Calculated properties

We ran HSE06 on LaAgOTe [P4/nmm] and found that its volume per atom is 22 Å^3/atom. When AlFGeSr [P3m1, No. 156] (temperature: 300) is calculated with r²SCAN, the phonon thermal conductivity κph in the direction where it is highest, from the Boltzmann equation with r2SCAN at 300 K is 4.83 W/mK, the κL (avg., isotopically pure, 300 K, r2SCAN-BTE) is 4.64 W/mK, the r2SCAN BTE 4ph share of heat-carrying phonon scattering at T = 300 K is 10.7 %, the phonon mean free path at 50% cumulative lattice thermal conductivity at 300 K (BTE, r2SCAN) is 33.0 nm, the lattice thermal conductivity along the a axis at 300 K from the Boltzmann transport equation with r2SCAN is 4.83 W/mK and the lattice thermal conductivity along the b axis at 300 K (BTE, r2SCAN) is 4.83 W/mK. When lithium vanadium pyrophosphate (LiVP₂O₇) [P2₁, No. 4] is calculated with HSE06, the calculated E_gap is 3.3 eV. When AlLuPt [P-62m, No. 189] is calculated with r²SCAN with the coupling to phonons, the γ (r2SCAN) is 5.05 mJ/(mol K²). We ran PBEsol on AlGe₃Y₂ [Pnma, No. 62] and found that its volume per atom is 20 Å^3/atom. We ran r²SCAN on a (10-14) slab of Sm-type lithium and found that its WF is 3.1 eV. As measured, Li (bcc, Im-3m) has a work function of 2.9 eV (polycrystal, field emission). We ran r²SCAN on CoGeSc [Pnma, No. 62] and found that its shear modulus of elasticity is 77 GPa and its tensile modulus is 190 GPa. When the (101) surface of InSe [I4/mmm] is calculated with r²SCAN, the surface energy γ is 0.2 J/m^2. When CuSi [Immm] is calculated with Meep, on r²SCAN, the extinction ratio of the wire-grid polariser at a wavelength of 365 nm is 25.1 dB and the WGP transmission T (λ = 365 nm) is 65 %. We ran r²SCAN on Mn₂O₈PrSr₃ [Amm2, No. 38] and found that its incompressibility is 145 GPa. We ran anisotropic Eliashberg theory in r²SCAN on palladium silicide (Pd₂Si) [I4/mmm, No. 139] and found that its anisotropic Eliashberg Tc (r2SCAN, with any spin-orbit correction) is 0.0 K. We ran r²SCAN on perovskite BiO₃Rh and found that its shear modulus of elasticity is 68 GPa and its tensile modulus is 182 GPa. When Sr2Pd4Tl3 [Cmce] is calculated with r²SCAN, the minimum eigenvalue of the electron-phonon resistivity tensor ρe-ph at 300 K is 37.10 micro-ohm cm. We ran derived from displacements and Berry phases for the dielectric response (r²SCAN) on Nd3FeO6 [Cmc21] and found that its frequency of the softest polar mode is 111 cm⁻¹. We ran r²SCAN on LaO₁₂Ta₄ [Im-3m, No. 229] and found that its incompressibility is 215 GPa. When strontium nickel molybdate (Sr₂NiMoO₆) [I4/m, No. 87] is calculated with Boltzmann equation in r²SCAN+U, the fraction of the lattice thermal conductivity from wave-like tunneling at 300 K in r2SCAN with a Hubbard U correction is 16.54 % and the mean relative phonon linewidth at 300 K (r2SCAN+U) is 3.5 %. We ran r²SCAN+rVV10 on Al₂Ge₄O₁₁ [P-1, No. 2] and found that its lattice thermal conductivity along the a axis at 300 K from the Boltzmann transport equation with r2SCAN is 5.05 W/mK, its lattice thermal conductivity along the b axis at 300 K (BTE, r2SCAN) is 6.12 W/mK, its lattice thermal conductivity along [001] at 300 K obtained by solving the BTE with r2SCAN force constants is 3.54 W/mK, its phonon mean free path at 50% cumulative lattice thermal conductivity at 300 K (BTE, r2SCAN) is 9.2 nm, its κL (avg., isotopically pure, 300 K, r2SCAN-BTE) is 5.05 W/mK and its r2SCAN BTE 4ph share of heat-carrying phonon scattering at T = 300 K is 8.0 %. When Ag₉K₃S₁₂Sb₄ [I-4, No. 82] is calculated with r²SCAN, the volume per atom is 25 Å^3/atom. When zinc-blende ZnSe is calculated with MPB, on r²SCAN with the gap of HSE06, the minimum center-to-center spacing of two waveguides at a wavelength of 1550 nm is 1653 nm. We ran a thermal average over PBEsol's bands (fitted to HSE06's, with spin-orbit coupling) on ordered Sb₂Te₁.₅Se₁.₅ [P2₁/m, No. 11] and found that its hole conductivity effective mass (HSE06 bands) is 0.481 m_0. We ran r²SCAN on Rh₂Zn₃ [P4/m, No. 83] and found that its electron–phonon coupling constant times mean square phonon energy (r2SCAN, including any spin–orbit correction) is 36 meV² and its logarithmic average phonon frequency ω_log is 14.5 meV. We ran Boltzmann equation in r²SCAN+U on MoO₂Sc [C2/c, No. 15] (remark: without scattering by spins) and found that its r2SCAN+U Boltzmann-transport phonon thermal conductivity anisotropy factor (highest/lowest direction) at T = 300 K is 1.38, its κ_lat along the lowest-conductivity axis (T = 300 K, BTE, r²SCAN+U) is 20.27 W/mK and its orientation-averaged phonon thermal conductivity at T = 300 K from r²SCAN+U Boltzmann transport calculations is 23.16 W/mK. We ran Boltzmann equation in r²SCAN+U on spinel cadmium ferrite [Fd-3m, No. 227] and found that its proportion of κ_lat due to intermode phonon tunnelling at 300 K (Boltzmann transport, r²SCAN+U) is 5.87 % and its average phonon linewidth-to-frequency ratio at 300 K from the Boltzmann transport equation with r2SCAN+U is 2.42 %. We ran r²SCAN on Ruddlesden-Popper Ba₂O₄Ru and found that its formation energy is -2.3 eV atom⁻¹. We ran a fit to the RPA's screening (on r²SCAN's bands) on AuScS2 [R-3m] and found that its screening wavenumber is 1.28 Å⁻¹. We ran HSE06 on Sr2Al6O11 [Pnnm] and found that its calculated min. direct gap is 5.93 eV. When N₃SrW [P1, No. 1] is calculated with HSE06 with spin-orbit coupling where it matters, at 300 K, the electron density-of-states effective mass (HSE06) is 2.06 m_0. We ran r²SCAN+rVV10 on Ag₃As₂Cs₃ [R-3m, No. 166] and found that its incompressibility is 24 GPa. We ran r²SCAN+rVV10 on Bi6TeO12 [R-3] and found that its volume per atom is 15 Å^3/atom. We ran r²SCAN on octalithium silicate (Li₈SiO₆) [P6₃cm, No. 185] and found that its volume per atom is 9 Å^3/atom. Experimentally, Li8SiO6 (P63cm) has a volume of 9.03 Å³/atom (diffraction). We ran r²SCAN+rVV10 on As₄Cu₆S₁₂Zn₃ [P1, No. 1] and found that its calculated EP at the smallest direct gap is 1.90 eV. When HgSSeZn [R3m, No. 160] is calculated with HSE06, the volume per atom is 24 Å^3/atom.